Calculated properties

formula  space group  system  lab value  method  remark  result
Hf4NbCN4  Cm  neutral O interstitial, 30-atom cell  -  DFT-r2SCAN  -  largest displacement magnitude among host-lattice atoms 0.339 Å
ordered Ga0.4Al0.6P  I-4m2, No. 119  Ga_Al^{0} (site 2 of 2), 50 atoms per supercell, pure elements as reference  -  PBEsol+D3(BJ)  doubtful: it includes the strain energy of another functional's geometry  E_f 0.30 eV
SrMgAl3  I-4m2, No. 119  Vac_Al^{0} (4-fold site), simulation box of 45 atoms  -  r2SCAN-L  -  density of states within about 0.4 eV of the Fermi energy 0.344 states/eV per atom
MgAl2O4 spinel  Fd-3m  Ti substituting for Mg, 1 in 8  -  DFT-HSE06  -  energy of substitution 1.91 eV
RbAu3Si  R3m, No. 160  (11-20) facet, film 6.8 angstroms in thickness  -  DFT-PBEsol  -  ionization potential (IP) 3.79 eV
Ta2NbW5  I4/mmm, No. 139  -  -  DFT-PBEsol  -  enthalpy of formation -0.10 eV atom⁻¹
Ce2Mn3FeGe4  C222, No. 21  -  -  DFT-PBEsol  -  density ρ 8.018 g/cm3; nearest-neighbor distance averaged over all atoms 2.519 Å; cell parameter a 5.557 Å; unit-cell edge length b 10.61 Å; lattice constant c 5.557 Å; average distance from Fe to its 4 nearest neighbors 2.379 Å
TiNiCuAl  F-43m, No. 216  (1 1 0) facet, film 10.4 angstroms in thickness  -  MVS  -  work function 4.39 eV
Cd6HgSe3Te4  Imm2, No. 44  Sb_Te (site 1 of 4), substituted fraction x = 1/8  -  DFT (LDA)  -  computed ε(lowest unoccupied) − ε(highest occupied) 0.000 eV
Mo3SiGe5  C2  -  -  DFT-r2SCAN  -  threshold energy for strong absorption (10 per micrometer) 0.933 eV; 589 nm reflectivity 53.59 %; RI at 589 nm 5.041; imaginary refractive index (589 nm) 2.637; RI at 193 nm 2.195; imaginary refractive index (193 nm) 3.587
Ti6In2N  P-3m1, No. 164  -  -  r2SCAN+D3(BJ)-ATM  -  density of states within about 0.2 eV of the Fermi energy 1.065 states/eV per atom
ordered InP0.6As0.4  C2, No. 5  (1 0 0) facet, film 14.1 angstroms in thickness  InP0.6As0.4 (alloy, F-43m): band gap = 0.93 eV (film, 4 K, photoluminescence)  DFT-r2SCAN  -  computed E_gap 1.14 eV
AuAl  Pnma, No. 62  Ga_Au, 25% Ga doping  -  r2SCAN+SOC  doubtful: the cells may differ in a second way, such as a distortion that only some of them made, so their differences needn't come from the stated change  density of states within about 0.4 eV of the Fermi energy 0.252 states/eV per atom
Ag2AlAsS4  P1  -  -  DFT-PBEsol  -  cell parameter a 5.026 Å; unit-cell edge length b 5.967 Å; lattice constant c 6.432 Å
Cd6S5Se  C222, No. 21  -  -  r2SCAN+D3(BJ)-ATM  -  conduction-band effective mass 0.14 m0
ScRu2RhGa4  R-3m, No. 166  -  -  DFT-r2SCAN  -  cell parameter a 4.297 Å; lattice constant c 21.73 Å
NiRhCo8Pt  Cm  -  -  DFT-r2SCAN  -  average distance from Rh to its 12 nearest neighbors 2.553 Å; average distance from Ni to its 12 nearest neighbors 2.519 Å
Ca4Cu  P-42_1c, No. 114  -  -  DFT-r2SCAN  -  enthalpy of formation 0.03 eV atom⁻¹
MgPd2Ga  P4/mmm, No. 123  Mg_Pd^{0}, simulation box of 32 atoms  -  DFT-r2SCAN  -  density of states within about 0.4 eV of the Fermi energy 0.360 states/eV per atom
LaAuZn2Si  Imm2, No. 44  (1 0 0) facet, film 12.7 angstroms in thickness  -  DFT-HSE06  -  work function 3.81 eV
Sn2GeSi11  Cm, No. 8  In_Sn (site 1 of 2), substituted fraction x = 1/6  -  DFT-r2SCAN  doubtful  total spin magnetic moment of the cell 0.343 μB; maximum local spin moment 0.032 μB
Nb5Ge2Sb  I4/mcm, No. 140  Sb_Nb^{0} (11-fold site), simulation box of 32 atoms  -  DFT-HSE06  -  density of states within about 0.4 eV of the Fermi energy 0.435 states/eV per atom
Al6BP7  R3m, No. 160  Vac_P^{0} (site 4 of 7), simulation box of 56 atoms  -  DFT (LDA)  doubtful: the moment doesn't fit the electron count, so bands are partly filled on this k-mesh  computed largest Eg near the Fermi energy 0.327 eV; computed ε(lowest unoccupied) − ε(highest occupied) 0.000 eV
Mg2Cd2S3Se  P3m1  Cl substituting for S (site 2 of 3), 1 in 12  -  DFT-r2SCAN  -  cell parameter a 4.162 Å; lattice constant c 13.57 Å; average distance from the impurity site to the 4 nearest atoms 2.739 Å; relative change in mean atomic volume 2.329 %